BAl2As2Sb [Imm2], (100) surface, 3.9 Å film; MACE-MPA-0 (machine-learned potential); surface energy σ 0.53 J/m2
Mo2WSi6(001) [C222], d_slab = 19.7 Å; DFT (PBEsol); workfunction 4.27 eV
orthorhombic tridymite (SiO2) [C222_1], (110) surface, d_slab = 13.2 Å; PET-OMat-S (machine-learned potential); surface energy σ 1.76 J/m2; vs measured: SiO2 (phase not stated): mean surface energy = 0.3 J/m²
TiHfSrBaO6 [F-43m]; SevenNet-l3i5 (machine-learned potential); average volume per atom 13.6 Å^3/atom
SrHfC3N6 [R3], Sc substituting for Sr, 1 in 4; MACE-MPA-0 (machine-learned potential); ΔE_sub -0.03 eV
CoCuYP2 [I-4m2]; MACE-MPA-0 (machine-learned potential); frequency of the lowest Γ-point optical mode (negative values denote imaginary frequencies) 78.31 cm⁻¹
PdPtSi2 [Pmn2_1]; DFT (PBE); density of states within about 0.2 eV of the Fermi energy 0.225 states/eV per atom
LuS, thin (001)-oriented layer, thickness ≈ 11 Å; DFT (PBEsol); density of states within about 0.2 eV of the Fermi energy 0.491 states/eV per atom
GaAl2N3 [I4/mmm], oxygen-for-nitrogen substitution (O_{N}) (next to 2 Al and 4 Ga), substituted fraction x = 1/15; DFT-LDA (remark: doubtful: it includes the strain energy of another functional's geometry); ΔE_sub -0.81 eV
Ag2As2S3TeSe2 [Cm]; DFT (PBE); average volume per atom 28.4 Å^3/atom
ZnP2O6(001) [C2/c], d_slab = 4.7 Å; PET-OMat-S (machine-learned potential); surface energy σ 0.77 J/m2
Ti8Si7Ge [P2/m], neutral silicon vacancy defect (Vac_{Si}) (site 2 of 5), 32-atom supercell, referenced to the pure elements; DFT (PBEsol); defect formation energy 2.13 eV
SnSi3Ge4 [Amm2], neutral tin vacancy defect (Vac_{Sn}), 32-atom host supercell; DFT (PBE); mean outward relaxation of the nearest neighbours around the defect -0.323 Å; maximum atomic displacement in the host lattice 0.597 Å
Ga3AsSb2 [P3m1], (11-20) surface, 4.2 Å film; DFT (PBEsol); theoretical minimum direct energy gap 1.350 eV
Mg2Si [Fm-3m]; DFT (PBE); theoretical minimum direct energy gap 1.956 eV; vs measured: smallest direct gap = 2.1 eV (fluorite, Γ15 to Γ1 transition, from optical spectra)
Ga2SeS [P-3m1], sheet, 2 layers; vdW-DF-C09; valence band maximum below the vacuum level 5.69 eV
Co2RhIr [Pmm2]; r2SCAN meta-GGA; density of states within about 0.4 eV of the Fermi energy 0.880 states/eV per atom; DOS spin polarization near EF -31.15 %; maximum site-projected spin moment 2.159 μ_B
In4AlAs5 [Cm], (010) surface, 4.3 Å film; r2SCAN meta-GGA; electron affinity 3.51 eV
SnSi2C3 [P3m1], neutral Si vacancy (site 2 of 2), 24-atom cell, from the pure elements; PW91; defect formation energy 6.24 eV
Hf2CSn MAX phase, neutral hafnium vacancy defect (Vac_{Hf}), 32-atom host supercell; LAK (remark: doubtful); density of states within about 0.4 eV of the Fermi energy 0.280 states/eV per atom
Sb4Se3Te3 [C2/m], 2D form, N = 2 layers; PBE+D3; mh* (harmonic average over directions) 0.428 m_0
ScCl3 [R-3], 2D form, N = 3 layers; DFT-LDA; average electron effective mass 2.08 m_0
zinc-blende AlP; DFT (PBEsol); cell length a 5.470 Å; vs measured: a = 5.463 Å (cubic)
AgLi2Br3(010) [C2/m], d_slab = 6.0 Å; PBE0@PBE; theoretical band gap 4.79 eV
TaIrSi2 [Pmn21]; DFT (PBEsol) (remark: doubtful: it includes the strain energy of another functional's geometry); formation energy per atom -0.45 eV per atom
MoSi2-type CuHf2(110) [I4/mmm], d_slab = 11.0 Å; DFT (PBEsol); theoretical band gap 0.00 eV
CuCaP [P6_3/mmc], neutral calcium vacancy defect (Vac_{Ca}), 24-atom supercell, referenced to the pure elements; r²SCAN+D3(BJ) (remark: doubtful: it includes the strain energy of another functional's geometry); defect formation energy 4.00 eV
Al2In3P4As [Cm], neutral phosphorus vacancy defect (Vac_{P}) (site 2 of 4), 30-atom supercell, referenced to the pure elements; PET-OMAD-S (machine-learned potential); defect formation energy 2.38 eV
SnSi7 [Pm], neutral Si vacancy (site 6 of 14), 32-atom cell, Sn-rich; r2SCAN meta-GGA (remark: doubtful: it includes the strain energy of another functional's geometry); defect formation energy 2.37 eV
Mn7VN2 [P4/mmm]; MACE-MPA-0 (machine-learned potential); average volume per atom 10.7 Å^3/atom
monoclinic ZrO2(010) [P2_1/c], d_slab = 5.2 Å; DFT-LDA; valence band maximum below the vacuum level 3.97 eV
ε-TiO; MACE-MPA-0 (machine-learned potential); average volume per atom 10.3 Å^3/atom; vs measured: TiO (Fm-3m): volume = 9.11 Å³/atom (diffraction)